Calculated properties

compound	space group	system	theory	remark	result	measured
Ag3 P1 S4	Pmn2₁, #31	-	r²SCAN	-	theoretical VBM–CBM gap 1.52 eV	band gap 2.43 eV (powder, diffuse reflectance)
Ni2 O4 Si1	Pnma, #62	-	r²SCAN	-	calculated density 4.95 g/cm³; energy above the convex hull of competing phases 6 meV/atom; crystal binding energy relative to isolated atoms 5.58 eV/atom	density 4.914 g/cm³ (olivine, X-ray density)
Ca3Pr2Pb4	P21/c	-	r²SCAN	-	enthalpy of formation -0.76 eV/atom	-
Mg1 Sb2 Te4	R3̄m, #166	temperature: 300, grain: 20	Boltzmann equation in PET-MAD, on a structure that the potential relaxed and DFT didn't	-	mean LTC in 20 nm grains at 300 K from Boltzmann transport calculations using a machine-learned force field 0.774 W/m·K	-
SmAgO2	R-3m	-	Boltzmann equation in the hybrid HSE06	-	proportion of lattice thermal conductivity due to interband phonon tunnelling at 300 K (Boltzmann transport, HSE06) 0.60 %; max-to-min anisotropy ratio of the phonon thermal conductivity at 300 K from HSE06 BTE calculations 1.43; lowest principal lattice thermal conductivity (LTC) at 300 K from an HSE06 phonon BTE calculation 13.81 W/m·K; mean fractional phonon linewidth ⟨Γ/ω⟩ at T = 300 K from HSE06 1.4 %; Tr(κph)/3 at 300 K at the HSE06 level 15.81 W/m·K	-
Ga3O3N	R-3m	-	HSE06	-	lattice thermal conductivity along the most conductive direction at 300 K from the Boltzmann transport equation with HSE06 14.49 W/m·K	-
Cu7 Zr2	C2/m, #12	-	r²SCAN	-	atomic volume 13.8 Å³/atom	-
ZrNbC2	R-3m	-	PBEsol	-	calculated density 7.33 g/cm³; energy above the convex hull of competing phases -3 meV/atom; total DOS at the Fermi energy 0.31 per eV per atom	-
Fe8 Sn1 Zr3	R3m, #160	-	r²SCAN	-	modulus of rigidity (G) 79 GPa; Young modulus 201 GPa	-
Ag1 Ge1 In1 Se4	I4̄, #82	-	r²SCAN+rVV10	-	calculated density 5.59 g/cm³; energy above the convex hull of competing phases -16 meV/atom; crystal binding energy relative to isolated atoms 3.39 eV/atom	-
Ag1 Al1 Cl6 Cs2	Fm3̄m, #225	-	r²SCAN	-	net magnetization 0.00 Bohr magnetons per atom	-
Sr3ScB3O9	R-3	temperature: 300	Boltzmann equation in PET-MAD, on a structure that the potential relaxed and DFT didn't	-	ratio of coherences' conductivity κC to total lattice thermal conductivity at 300 K (Boltzmann equation, machine-learned force field) 23.54 %; four-phonon scattering fraction for heat-carrying phonons at 300 K (BTE, MLIP) 4.5 %; MFP below which phonons contribute 50% of κ_lat at 300 K (ML potential, BTE) 13.3 nm; lattice thermal conductivity along the a axis at 300 K from the Boltzmann transport equation with a machine learning interatomic potential 1.68 W/m·K; MLIP-BTE κl ∥ b at 300 K 1.68 W/m·K; κL along c at 300 K (MLIP-BTE) 2.19 W/m·K	-
Hf2 Ni2 Si3	C2/m, #12	-	r²SCAN	-	modulus of rigidity (G) 72 GPa; Young modulus 189 GPa	-
Fe1 O6 Sr4	R3̄c, #167	(101̄1) face	r²SCAN	-	surface energy σ 0.88 J/m2	-
Pt1 Sr2 Zn3	Cm, #8	-	r²SCAN	-	redness minus yellowness (a* − b*) -7.3	-
CaLaFeMoO6	Pc	-	Meep, on r²SCAN+U with the gap of HSE06	-	WGP extinction ratio at 365 nm 2.7 dB; TM transmittance of the wire-grid polarizer at 365 nm 90 %	-
Cd1 O2 Sc2	I4/mmm, #139	-	anisotropic Eliashberg theory in r²SCAN	-	Tc (anisotropic Eliashberg, r2SCAN, any SOC correction included) 0.0 K	-
Cu2BeGeS4	I-42m	-	Boltzmann equation in r²SCAN	-	off-diagonal fraction κOD/κL at 300 K (BTE, r2SCAN) 2.00 %; κL anisotropy (max/min) at 300 K from the r²SCAN phonon BTE 1.10; worst-direction phonon thermal conductivity kph at 300 K (Boltzmann transport, r2SCAN) 8.62 W/m·K; ⟨Γ/ω⟩ (phonon BTE, r2SCAN, 300 K) 2.10 %; κl,avg at T = 300 K (r²SCAN) 9.2 W/m·K	-
AlMo2O6	P42/mnm	-	HSE06	-	largest site-resolved magnetic moment 0.42 Bohr magnetons; saturation magnetisation μ_0M_s 0.00 T; energy of the lowest non-ferromagnetic order relative to the ferromagnetic state -22.1 meV per magnetic atom	-
CaCrSi4O10	P4/ncc	-	r²SCAN+U	the magnetic order is undecided	largest site-resolved magnetic moment 3.02 Bohr magnetons; saturation magnetisation μ_0M_s 0.00 T; energy of the lowest non-ferromagnetic order relative to the ferromagnetic state 0.0 meV per magnetic atom	-
InSnS3	P-31m	-	HSE06	-	theoretical minimum direct energy gap 1.85 eV	-
Cl1 Er3 O4	Cmcm, #63	-	r²SCAN	4f moments left out	net magnetization 0.00 Bohr magnetons per atom	-
InS	P63/mmc	-	PBEsol, with HSE06's band energies	-	relative contribution of acoustic modes to the resistivity of holes, to the nearest 5% 5 %; hole momentum relaxation time 21 fs; μp ∥ c (uniaxial crystal) 180 cm²/(V s); μh (best axis, full matrix elements) 180 cm²/(V s); magnitude of the thermoelectric power α for hole doping of 10¹⁸ cm⁻³ within that model 420 μV/K; density of states effective mass m*d of holes from HSE06 bands 0.87 m_0	-
Mn5C2	C2/c	-	r²SCAN	-	calculated density 6.85 g/cm³; energy above the convex hull of competing phases 79 meV/atom; crystal binding energy relative to isolated atoms 4.48 eV/atom; total DOS at the Fermi energy 0.37 per eV per atom	density 7.36 g/cm³ (X-ray)
Ge1 Hf1 O4	I4₁/amd, #141	-	r²SCAN+rVV10	-	net magnetization 0.00 Bohr magnetons per atom	-
Ba2YAlTe5	Cmc21	-	r²SCAN	-	net magnetization 0.00 Bohr magnetons per atom	-
BaReN3	C2/c	-	r²SCAN	-	atomic volume 18.9 Å³/atom	-
Bi5 O12 Sr3	Ia3̄d, #230	(100) face	r²SCAN	perhaps lowered by a distortion	surface energy σ 0.23 J/m2	-
Ca2Pb3O8	C2/m	-	r²SCAN	-	atomic volume 15.3 Å³/atom	-
Ag2CdSiSeS3	Cm	-	a model fitted to full electron-phonon transport (PBEsol, on bands fitted to HSE06's, with spin-orbit coupling)	-	maximum n-type power factor 5.1 μW/(cm K²)	-
RbAu3Al4	P4/mmm	-	r²SCAN	-	modulus of rigidity (G) 20 GPa; Young modulus 46 GPa	-
Cu5 Ge2	Cmcm, #63	-	r²SCAN, from the optical spectrum	-	Drude plasma frequency 7.32 eV	-